{"compound": "NaCl-type KBr", "method": "r²SCAN+rVV10", "electronic permittivity": 2.49, "expt.": "electronic permittivity = 2.33 (rock-salt, square of optical refractive index)"}
{"compound": "scheelite SrWO4", "space_group": "I41/a", "method": "DFT-r2SCAN", "electronic permittivity": 3.34}
{"compound": "cubic BAs", "space_group": "F-43m", "method": "revPBE", "electronic permittivity": 9.91}
{"compound": "zinc-blende AlP", "space_group": "F-43m", "method": "DFT (LDA)", "electronic permittivity": 8.33, "expt.": "electronic permittivity = 7.5 (sphalerite, derived from refractive index measurements)"}
{"compound": "Ge", "system": "on the r2SCAN+D4 structure", "method": "DFT-r2SCAN", "electronic permittivity": 17.0, "expt.": "electronic permittivity = 16.2 (300 K)"}
{"compound": "BiTaO4", "space_group": "Pnna", "method": "RPBE", "electronic permittivity": 5.55}
{"compound": "rock-salt SrO", "space_group": "Fm-3m", "method": "r²SCAN+D3", "electronic permittivity": 3.52, "expt.": "electronic permittivity = 3.31 (NaCl type)"}
{"compound": "monoclinic Ca4PrO(BO3)3", "space_group": "Cm", "method": "revPBE+D3", "electronic permittivity": 3.21}
{"compound": "spinel ZnGa2O4", "space_group": "Fd-3m", "method": "DFT-r2SCAN", "electronic permittivity": 3.85, "expt.": "electronic permittivity = 3.78 (single crystal, infrared ellipsometry)"}
{"compound": "orthorhombic Sr2Nb2O7", "space_group": "Cmc21", "method": "revPBE", "electronic permittivity": 4.51}
{"compound": "trigonal BiTeI", "space_group": "P3m1", "method": "r²SCAN+rVV10", "electronic permittivity": 10.6, "expt.": "electronic permittivity = 19 (in the basal plane)"}
{"compound": "cubic SrF2", "system": "on the r2SCAN structure", "method": "DFT-HSE06", "remark": "on the structure from r²SCAN", "electronic permittivity": 2.10, "expt.": "electronic permittivity = 2.07 (fluorite)"}
{"compound": "bixbyite In2O3", "method": "DFT-HSE06", "electronic permittivity": 4.02, "expt.": "electronic permittivity = 3.95"}
{"compound": "scheelite-type BaMoO4", "space_group": "I41/a", "system": "on the r2SCAN+D4 structure", "method": "DFT-r2SCAN", "electronic permittivity": 3.40}
{"compound": "cubic Sr2AlNbO6", "space_group": "Fm-3m", "method": "DFT-PBE", "electronic permittivity": 4.59}
{"compound": "RTA (RbTiO(AsO4))", "method": "revPBE+D3", "electronic permittivity": 3.84}
{"compound": "Na2SO4-V", "method": "HSE06+D3", "electronic permittivity": 2.16}
{"compound": "CaMgSi2O6 diopside", "method": "DFT-r2SCAN", "electronic permittivity": 2.84}
{"compound": "orthorhombic BaZnF4", "space_group": "Cmc21", "method": "B3LYP", "electronic permittivity": 2.28}
{"compound": "monoclinic BiMnO3", "space_group": "C2/c", "method": "PBE+U", "electronic permittivity": 9.96}
{"compound": "monoclinic B4C", "space_group": "Cm", "method": "PBE+D3", "electronic permittivity": 7.03}
{"compound": "fersmite (CaNb2O6)", "method": "DFT-PBEsol", "electronic permittivity": 4.77}
{"compound": "monoclinic Bi2MoO6", "space_group": "P21/c", "method": "DFT-r2SCAN", "electronic permittivity": 5.08}
{"compound": "chalcopyrite CdGeP2", "space_group": "I-42d", "system": "on the r2SCAN structure", "method": "r²SCAN with spin-orbit coupling", "remark": "by independent particles and with the shift to HSE06's gap", "electronic permittivity": 10.1, "expt.": "electronic permittivity = 9.85 (chalcopyrite)"}